Calculated properties

r2SCAN gives Zr5C2N3 (R-3m, #166) (biaxial ε∥ = -3%, (0001) plane) an a-axis lattice constant of 3.184 Å, a unit-cell parameter c of 40.94 Å, a volumetric mass density of 7.238 g/cm³, a ⟨dNN⟩ of 2.275 Å, a shortest bond length from C to its first coordination sphere of 2.274 Å and a longest C–X distance (X = first-shell neighbor) of 2.283 Å.

WC predicts that ZrTi3Si4 (Pm, #6) (under 2 GPa) has an average DOS within approximately ±0.2 eV of the Fermi level of 0.288 states/eV per atom.

MACE-MPA-0 (machine-learned potential) gives GeHf5N8 (Pm) a lowest zone-center optical phonon frequency (negative if imaginary) of 74.43 1/cm.

PBEsol gives NaAgLi2H8N4 (C2, #5) (+3.6% [001] uniaxial strain) a directional harmonic mean hole mass ⟨1/mh*⟩⁻¹ of 1.681 mₑ, a strain energy of 0.341 meV per atom and a uniaxial stress (+ tensile, − compressive) of 0.487 GPa.

PBEsol gives LiAgGa2S4 (I-42m) (+1.2% biaxial strain in the (001) plane) a volume of 20.3 Å³ per atom.

GFN1-xTB (tight binding) gives GeSi2 (I-4m2, #119) (+1% [001] uniaxial strain) (remark: without LO-TO splitting) a highest phonon wavenumber at q = 0 (without LO–TO splitting) of 430 1/cm.

PBEsol predicts that Cd2Mg3O5 (I-4m2) (remark: doubtful) has a unit-cell parameter c of 23.85 Å.

PBE predicts that VNi2 (I4/mmm, #139) has a formation enthalpy of -0.21 eV per atom.

PBE gives Ag2AuBi (F-43m, #216) a volume of 21.2 Å³ per atom.

LDA predicts that SnSi3 (P3m1, #156) (remark: doubtful: so small a gap may close between the k-points) has a theoretical energy gap of 0.02 eV.

LDA gives PbCd4Te5 (C2/m) a volume of 27.0 Å³ per atom.

PBEsol predicts that LiMg2 (P-3m1, #164) (+2.25% [11-20] uniaxial strain) has a volume of 21.7 Å³ per atom.

PBE predicts that LaYTa2O8 (C2, #5) has a bulk modulus K of 133 GPa.

SevenNet-0+D3(BJ) (machine-learned potential) gives Cd2ZnTe3 (Imm2, #44) a formation enthalpy of -0.37 eV per atom.

PBEsol predicts that Sr3SbCl3 (Pm-3m, #221) has a theoretical smallest valence-to-conduction band gap at the same k-point of 1.529 eV.

PBE0 gives LiGaS2 (P3m1, #156) a theoretical energy gap of 2.37 eV. Experimentally, LiGaS2 (orthorhombic Pna21) has a band gap of 4.15 eV (single crystal, optical absorption).